| Formula | Space group | Case | Functional | Remark | Result | lab value |
|---|---|---|---|---|---|---|
| triclinic Al7IrW12O48 | P1 | - | r²SCAN | - | density 5.24 g/cm3; energy relative to competing phases 85 meV per atom; cohesive energy 6.32 eV atom⁻¹ | - |
| monoclinic InPaO4 | P2/c | (111) face | r²SCAN | - | ionisation energy 6.75 eV | - |
| tetragonal NiS | P4_2/m | slab: large | r²SCAN | +1.07 eV on another face | hydrogen adsorption energy minus sulfur adsorption energy with the r2SCAN meta-GGA functional -0.07 eV | - |
| Sr2NiSi2 | C2/m | - | r²SCAN | - | calculated bandgap 0.00 eV | - |
| VW4Ge2Si | I4/mcm | (310) surface | GGA-PBEsol | - | surface energy 2.49 J/m² | - |
| Ti2TaMo3Ru | Pnma | compare: mixture | LDA | - | volume V calculated within the local density approximation (LDA) 14.93 Å^3/atom; E_f (LDA) -0.323 eV atom⁻¹ | - |
| Hf2PbB3 | P-3m1 | - | r²SCAN | - | average volume per atom 14.1 Å^3/atom | - |
| CaSc2O4 | Pnma | - | r²SCAN | - | average volume per atom 11.7 Å^3/atom | volume = 12.20 Å³/atom (diffraction) |
| orthorhombic CuGa2O3(OH) | Pmn2_1 | - | r²SCAN+D4 | - | rigidity modulus 59 GPa; Young's modulus 156 GPa | - |
| rhombohedral Mg7Hg8TcSe8S8 | R3m | pH: 7 | a Pourbaix diagram (r²SCAN+rVV10, with tabulated energies of ions and oxides) | - | energy above the Pourbaix hull at pH = 7 and E = 1.23 V 3.54 eV atom⁻¹; fraction of non-O, non-H atoms dissolved or released as gas at pH 7 and 1.23 V 100 %; volume of oxygen-bearing solid decomposition products relative to the original volume at 1.23 V and pH 7 0.0 | - |
| triclinic In2Ga3AlAs6 | P1 | (111) face | r²SCAN+rVV10 | - | surface energy 0.81 J/m² | - |
| orthorhombic CaTa2O4 | Pmm2 | - | HSE06 | - | calculated bandgap 1.90 eV | - |
| TlHf2GeTe2 | P63/mmc | - | r²SCAN+rVV10 | - | average volume per atom 26.0 Å^3/atom | - |
| tetragonal LiBe2BO4 | I-42m | - | r²SCAN | - | calculated bandgap 7.57 eV | - |
| tetragonal Co14Ni | P4_2/mnm | - | r²SCAN | - | density 9.00 g/cm3; energy relative to competing phases 61 meV per atom; cohesive energy 4.67 eV atom⁻¹; N(E_F) 1.05 per eV per atom | - |
| monoclinic AgAl2Br8 | C2/m | - | HSE06 | - | calculated bandgap 1.18 eV | - |
| tetragonal Li10Mg3Zn7N10 | P-4m2 | - | HSE06 | - | calculated bandgap 2.17 eV | - |
| orthorhombic BeAl2SeS3 | Pnma | (100) face | r²SCAN+rVV10 | - | surface energy 0.29 J/m² | - |
| monoclinic RbZn3GaS5 | C2 | - | r²SCAN | - | formation enthalpy -1.09 eV atom⁻¹ | - |
| trigonal NaMgAlH6 | P321 | - | HSE06 | - | calculated smallest direct gap 3.79 eV | - |
| monoclinic La23TcO25(O2)11F | Pm | - | r²SCAN | - | formation enthalpy -3.07 eV atom⁻¹ | - |
| triclinic Ti8TaSi15O47N | P1 | - | r²SCANh | - | average volume per atom 11.8 Å^3/atom | - |
| tetragonal MnGe2O6 | P4_2/mnm | (110) face | r²SCAN | - | ionisation energy 7.77 eV | - |
| 2H-MoS2 | P6_3/mmc | - | r²SCAN+rVV10 | - | rigidity modulus 40 GPa; Young's modulus 97 GPa | Young's modulus = 330 GPa (suspended thin sheets, average) |
| monoclinic LaO | Cm | (001) face | r²SCAN+rVV10 | - | surface energy 0.80 J/m² | - |
| Ni3Rh2CdGa4Pb | P4/nmm | (001) surface, no spin | r²SCAN | - | surface energy 0.36 J/m² | - |
| rhombohedral Y3Si2 | R-3 | (10-11) face | r²SCAN | - | work function φ 3.24 eV | - |
| V8O15 | P-1 | (011) surface | r²SCAN | - | work function φ 4.87 eV | - |
| tetragonal Cs2Ba4CuZn4Ge5Si24 | I-4 | - | r²SCAN | - | average volume per atom 21.7 Å^3/atom | - |
| cubic PdAs3 | Im-3 | - | r²SCAN | - | density 6.69 g/cm3; energy relative to competing phases 49 meV per atom; cohesive energy 3.39 eV atom⁻¹; N(E_F) 0.55 per eV per atom | - |
| CsTa14Si14N35 | P3 | (0001) surface | RPBE | - | E_ad of O using RPBE -0.53 eV | - |
| orthorhombic Ba3SrSn2RuO10 | Cmc2_1 | (113) face | r²SCAN | on the second side of (113), with the saddle 1.12 eV below the gas | H2O dissociation barrier starting from the gas-phase molecule at the r2SCAN level 0.00 eV | - |